| Compound | Space group | System | measured | Functional | Remark | Result |
|---|---|---|---|---|---|---|
| Mn2CuAl | Pmmm | - | - | RPBE | - | net magnetization 1.41 μ_B/atom |
| ordered W0.5Mo0.5SeTe | P3m1 | - | - | r2SCAN+rVV10 | - | conduction-band effective mass 0.46 m0 |
| cesium calcium hydride | Pm-3m | -1% (111) biaxial strain | - | r2SCAN+D4 | - | static dielectric constant ε0 8.2 |
| CaCdO2 | P4/mmm | +2.4% (001) biaxial strain | - | PBE | without LO-TO splitting | highest phonon wavenumber at q = 0 (without LO–TO splitting) 399 cm⁻¹ |
| yuanjiangite (AuSn) | - | +3% biaxial strain in (10-10), no Poisson relaxation | - | PBEsol | - | DOS near EF (about ±0.2 eV) 0.338 states/eV per atom; mean Fermi velocity ⟨vF⟩ 11.17 10⁵ m/s; ⟨σ∥⟩ (tension positive) 4.958 GPa |
| Zn2SeTe | Cm | - | - | optB88-vdW | doubtful: it includes the strain energy of another functional's geometry | energy per atom referenced to the P3m1 atomic arrangement -5.047 meV/atom |
| CoNi3Si4 | R3 | - | - | PBE | - | average volume per atom 11.3 Å³ per atom |
| Ta2HfSi6 | C222 | - | - | PBE | doubtful: it includes the strain energy of another functional's geometry | E_form -0.48 eV per atom |
| SrTiO3 | P4mm | - | SrTiO3 (cubic perovskite, Pm-3m): highest zone-centre phonon = 546 cm⁻¹ (earlier experimental reports) | rigid-ion Morse (force field) | doubtful; without LO-TO splitting | highest phonon wavenumber at q = 0 (without LO–TO splitting) 691 cm⁻¹ |
| tantala | Cm | under +1.5% shear between [010] and [001] | unstrained Ta2O5 (Amm2): band gap = 4.0 eV (powder, diffuse reflectance) | HSE06@PBE | - | theoretical lowest direct bandgap 5.069 eV |
| GeBiGaTe4 | P2 | - | - | PET-OMAD-S (machine-learned potential) | - | E_form -0.10 eV per atom |
| ordered AlAs0.5Sb0.5 | R3m | +1.5% biaxial strain in (0001), no Poisson relaxation | - | PBE | - | average nearest-neighbor distance ⟨dNN⟩ 2.563 angstrom; minimum first-shell distance around Sb 2.663 angstrom; longest center-to-vertex distance in the Sb coordination polyhedron 2.705 angstrom |
| ordered Sn0.5Ge0.5O2 | Cmmm | - | - | HSE03 | - | theoretical band gap 2.61 eV |
| ordered Sn0.5Ge0.5Se0.5Te0.5 | - | two-dimensional structure, uniaxial strain εxx = -0.8%, x ∥ shortest lattice vector | - | HSE06@PBE | - | theoretical band gap 0.79 eV |
| cubic lithium bismuthide | Fm-3m | - | - | PET-MAD-S 1.6 (machine-learned potential) | - | average volume per atom 18.7 Å³ per atom |
| TiNbSiGe | Pmmm | +2% uniaxial strain along [001] | - | PBE | - | DOS near EF (about ±0.2 eV) 0.559 states/eV per atom |
| Cu2HgSiSe4 | I-4 | at 1 GPa | - | PBE+D3 | - | theoretical band gap 0.24 eV |
| VReS2Te2 | P-6m2 | on the lattice of NbReS2Te2 | - | PBEsol | - | net magnetization 0.14 μ_B/atom |
| LiPt6Pd | P4/mmm | - | - | PBEsol | - | average volume per atom 14.4 Å³ per atom |
| dhcp Al | P63/mmc | started as P63/mmc | - | revPBE+D3(BJ) | doubtful | mean Fermi velocity ⟨vF⟩ 13.28 10⁵ m/s |
| MgCuO2 | I41/amd | - | - | SCAN | - | DOS near EF (about ±0.2 eV) 0.330 states/eV per atom |
| Cs2NaAlCl6 | Fm-3m | -3% (001) biaxial strain | - | PBEsol | - | crystal density 3.437 g/cm³; average nearest-neighbor distance ⟨dNN⟩ 2.590 angstrom; minimum first-shell distance around Cl 2.303 angstrom; longest center-to-vertex distance in the Cl coordination polyhedron 2.356 angstrom; strain along the (001) plane normal 2.040 % |
| TaNbCN | R3m | +1% (0001) biaxial strain | - | MACE-MPA-0 (machine-learned potential) | - | average volume per atom 11.3 Å³ per atom |
| PtAg3 | P2/m | - | - | MACE-MPA-0 (machine-learned potential) | - | average volume per atom 17.4 Å³ per atom |
| HgZn2Sn | F-43m | - | - | r2SCAN+D3(BJ) | doubtful: the k-mesh, or the interpolation on it, may be too coarse | DOS near EF (about ±0.2 eV) 0.367 states/eV per atom |
| Sn3PtS7Se | R3m | uniaxial [0001] strain of +0.5% | - | PBE | - | mh* (harmonic average over directions) 0.864 m0 |
| ordered Hf0.6Zr0.4O2 | R-3m | - | - | PET-OMat-S (machine-learned potential) | - | average volume per atom 11.0 Å³ per atom |
| L10 AuCu | P4/mmm | - | formation enthalpy = -18 kJ/mol (at 320 K, by liquid tin solution calorimetry) | PET-OMAD-S (machine-learned potential) | - | E_form -0.06 eV per atom |
| Li2InPb | Fm-3m | +3% (001) biaxial strain | - | r2SCAN | - | strain energy 4.397 meV/atom; ⟨σ∥⟩ (tension positive) 1.054 GPa |
| ordered Mg0.75Zn0.25O | R3m | +2% (0001) biaxial strain | - | PBE | - | strain along the (0001) plane normal -0.718 % |
| Hf2CoNi2Si4 | Imm2 | at a pressure of 2.5 GPa | - | PBE | - | average volume per atom 15.3 Å³ per atom |
| ordered Cd0.5Hg0.5ZrS3 | R32 | +1.6% (0001) biaxial strain | - | PBEsol | - | strain energy 4.968 meV/atom; ⟨σ∥⟩ (tension positive) 2.297 GPa |